1. B2 RuV in Pm-3m: DFT-PBE volume per atom 13.6 Å^3/atom [measured: volume = 13.37 Å³/atom (diffraction)]
2. ScLiS2 in R-3m, +1.5% uniaxial strain parallel to [1-100]: DFT-PBEsol longitudinal wave speed cL in a polycrystal 6.295 km s⁻¹, S-wave velocity of the polycrystalline material 3.759 km s⁻¹, θD from the mean sound velocity 478.0 K
3. zinc-blende InP in F-43m, -0.75% biaxial strain in the (001) plane: vdW-DF-C09 hole eff. mass (directional harmonic avg.) 0.101 m0, energy difference ΔE with respect to the unstrained lattice 0.797 meV/atom, mean biaxial stress (tension positive) -0.668 GPa [measured: unstrained InP (F-43m): hole mass = 0.64 m_e]
4. TiMoN2 in P-6m2: DFT-PBEsol DOS within ~0.2 eV of EF 0.578 states/eV per atom, ⟨vF⟩ 2.717 10⁵ m/s, modulus of rigidity (Hill average) 170.0 GPa, Hill-averaged Young's modulus 435.2 GPa, C11 574.3 GPa, C12 224.7 GPa